Computed values

Crystal  Space group  System  observed  Theory  Remark  Result
GaInO$_{6}$Sc$_{2}$  R3  -  -  DFT-PBEsol  -  lowest Γ-point phonon frequency excluding acoustic modes (imaginary reported as negative) 148.7 cm-1; average high-frequency dielectric constant 4.769; n$_{∞}$ (orientational average) 2.184; optical anisotropy Δn (n$_{e}$ − n$_{o}$) -0.058
GeSi  P3m1  +1.2% biaxial strain in the (0001) plane  -  Tersoff (force field)  -  lowest Γ-point phonon frequency excluding acoustic modes (imaginary reported as negative) 97.03 cm-1
AlN$_{4}$Sc$_{3}$  C2/m  +6.75% shear strain between [100] and [010]  -  DFT (r2SCAN)  -  lowest Γ-point phonon frequency excluding acoustic modes (imaginary reported as negative) 153.7 cm-1
Mg$_{3}$O$_{4}$Zn  P4/mmm  -  -  DFT-PBE  -  lowest Γ-point phonon frequency excluding acoustic modes (imaginary reported as negative) 145.7 cm-1; average high-frequency dielectric constant 3.676
AuPb$_{4}$  Ccce  -  -  MACE-MPA-0 (machine-learned potential)  -  lowest Γ-point phonon frequency excluding acoustic modes (imaginary reported as negative) 17.23 cm-1
1T-HfS2  P-3m1  +0.5% biaxial strain in the (0001) plane  -  DFT (LDA)  -  lowest Γ-point phonon frequency excluding acoustic modes (imaginary reported as negative) 153.7 cm-1
tetragonal O$_{3}$PbTi  -  -  electronic permittivity 7 (300 K), refractive index 2.668 (ceramic, at 633 nm, 300 K, ellipsometry)  DFT-PBEsol  -  lowest Γ-point phonon frequency excluding acoustic modes (imaginary reported as negative) 89.34 cm-1; average high-frequency dielectric constant 7.188; n$_{∞}$ (orientational average) 2.681; optical anisotropy Δn (n$_{e}$ − n$_{o}$) -0.109
Ir$_{2}$Si$_{2}$Th  P4/nmm  -1.5% biaxial strain in the (001) plane  -  DFT (r2SCAN)  -  lowest Γ-point phonon frequency excluding acoustic modes (imaginary reported as negative) 81.38 cm-1
Cd$_{3}$Y  Fm$\bar{3}$m  at 3 GPa  -  PET-OMat-S (machine-learned potential)  -  lowest Γ-point phonon frequency excluding acoustic modes (imaginary reported as negative) 104.4 cm-1
h-MgO  P6$_{3}$/mmc  -0.8% biaxial strain in the (11-20) plane  -  rigid-ion Morse (force field)  -  lowest Γ-point phonon frequency excluding acoustic modes (imaginary reported as negative) 256.4 cm-1
C$_{2}$SiTi  P3m1  -  -  MACE-MPA-0 (machine-learned potential)  -  lowest Γ-point phonon frequency excluding acoustic modes (imaginary reported as negative) 188.2 cm-1
Si$_{4}$TiW  Amm2  -  -  SevenNet-0 (machine-learned potential)  -  lowest Γ-point phonon frequency excluding acoustic modes (imaginary reported as negative) 112.6 cm-1
CoMoSi$_{2}$  P4/mmm  -  -  DFT-PBE  -  lowest Γ-point phonon frequency excluding acoustic modes (imaginary reported as negative) 125.9 cm-1
Al2PAs  R3m  +1% biaxial strain in the (0001) plane  -  DFT-PBEsol  -  lowest Γ-point phonon frequency excluding acoustic modes (imaginary reported as negative) 86.25 cm-1; average high-frequency dielectric constant 8.960
As$_{2}$Ga$_{2}$InSb  P3m1  -  -  DFT-PBE  -  lowest Γ-point phonon frequency excluding acoustic modes (imaginary reported as negative) 41.54 cm-1
FeMnNiPt  P4mm  -  -  MACE-MPA-0 (machine-learned potential)  not the ground state  lowest Γ-point phonon frequency excluding acoustic modes (imaginary reported as negative) 129.9 cm-1
cubic CdF$_{2}$  -  -  -  revPBE  -  lowest Γ-point phonon frequency excluding acoustic modes (imaginary reported as negative) 175.5 cm-1
PdBr2  -  sheet  -  DFT-PBE  -  lowest Γ-point phonon frequency excluding acoustic modes (imaginary reported as negative) -38.84 cm-1
Sr2ZrPbO6  P4/mmm  -  -  DFT-PBEsol  -  lowest Γ-point phonon frequency excluding acoustic modes (imaginary reported as negative) -87.69 cm-1
CuLiNa$_{2}$Te$_{2}$  P$\bar{6}$m2  -  -  PET-OMat-S (machine-learned potential)  -  lowest Γ-point phonon frequency excluding acoustic modes (imaginary reported as negative) 47.01 cm-1
Ta3VN4O4  Cm  -  -  PET-OMat-S (machine-learned potential)  -  lowest Γ-point phonon frequency excluding acoustic modes (imaginary reported as negative) 12.03 cm-1
CdZnTe2  P3m1  -  -  DFT-PBE  -  lowest Γ-point phonon frequency excluding acoustic modes (imaginary reported as negative) 20.77 cm-1
Ag$_{2}$CrO$_{4}$  Cmcm  -  -  MACE-MPA-0 (machine-learned potential)  -  lowest Γ-point phonon frequency excluding acoustic modes (imaginary reported as negative) 32.65 cm-1
Cd4SSeTe2  #6  under biaxial strain of +1.5% in the (001) plane  -  DFT-PBEsol  -  lowest Γ-point phonon frequency excluding acoustic modes (imaginary reported as negative) 26.74 cm-1
CrP2  P6/mmm  -  -  PET-OMat-S (machine-learned potential)  not the ground state  lowest Γ-point phonon frequency excluding acoustic modes (imaginary reported as negative) -177.8 cm-1
CdHgS$_{2}$  R3m  -0.5% uniaxial strain along [11-20]  -  DFT-PBE  -  lowest Γ-point phonon frequency excluding acoustic modes (imaginary reported as negative) 31.43 cm-1
A-type O$_{3}$Y$_{2}$  P$\bar{3}$m1  +2% biaxial strain in the (10-10) plane, other dimensions held  -  DFT-PBEsol  -  lowest Γ-point phonon frequency excluding acoustic modes (imaginary reported as negative) 131.7 cm-1
cubic CV  -  +1% biaxial strain in the (001) plane  -  DFT (r2SCAN)  -  lowest Γ-point phonon frequency excluding acoustic modes (imaginary reported as negative) 500.5 cm-1
InAlO3  R3m  -  -  DFT-PBEsol  -  lowest Γ-point phonon frequency excluding acoustic modes (imaginary reported as negative) 179.8 cm-1; average high-frequency dielectric constant 4.011; n$_{∞}$ (orientational average) 2.003; optical anisotropy Δn (n$_{e}$ − n$_{o}$) -0.068
CdS$_{4}$SeZn$_{4}$  R3m  -  -  Stillinger-Weber (force field)  -  lowest Γ-point phonon frequency excluding acoustic modes (imaginary reported as negative) 49.19 cm-1
CdMgTe$_{2}$  P3m1  -1.6% biaxial strain in the (0001) plane  -  DFT-PBEsol  -  lowest Γ-point phonon frequency excluding acoustic modes (imaginary reported as negative) 30.78 cm-1; average high-frequency dielectric constant 6.910; n$_{∞}$ (orientational average) 2.629
Ni4As3Bi  Pmm2  -  -  MACE-MPA-0 (machine-learned potential)  -  lowest Γ-point phonon frequency excluding acoustic modes (imaginary reported as negative) 40.67 cm-1